crystal, symmetry, experiment, theory, result
simple cubic Sn, -, Sn (I41/amd): volume = 27.05 Å³/atom (diffraction), r2SCAN meta-GGA, volume 28.6 A^3/atom
trigonal Nb2S2SeTe, #156, -, DFT-LDA, ΔH_f -0.91 eV/atom